Calculated properties

Q: What does r2SCAN give for Cr3Te4 (C2/m)?
A: The largest atomic magnetic moment is 3.57 Bohr magnetons, the μ_0M_s is 0.66 T, the unsigned degree of spin polarisation at E_F is 99 % and the energy of the lowest non-ferromagnetic order relative to the ferromagnetic state is 30 meV per magnetic atom.
Measurements on it find an ordered moment of 2.68 μB (monoclinic, single crystal, for Cr, 3 K, field-dependent magnetization M(H)) and a saturation moment per atom of 0.986 μB (monoclinic).

Q: What does r2SCAN give for TaMnSb (I4/mmm)?
A: The largest atomic magnetic moment is 3.94 Bohr magnetons, the μ_0M_s is 0.78 T, the unsigned degree of spin polarisation at E_F is 12 % and the energy of the lowest non-ferromagnetic order relative to the ferromagnetic state is 43 meV per magnetic atom.

Q: What does r2SCAN give for Fe8B2Sb (P422)?
A: The largest atomic magnetic moment is 2.60 Bohr magnetons, the μ_0M_s is 1.80 T, the unsigned degree of spin polarisation at E_F is 49 % and the energy of the lowest non-ferromagnetic order relative to the ferromagnetic state is 92 meV per magnetic atom.

Task: estimate the LDA result for BaYbO2 (R-3m) (remark: the magnetic order is undecided).
Answer: largest atomic magnetic moment 0.21 Bohr magnetons, μ_0M_s 0.03 T, unsigned degree of spin polarisation at E_F 83 % and energy of the lowest non-ferromagnetic order relative to the ferromagnetic state 0.0 meV per magnetic atom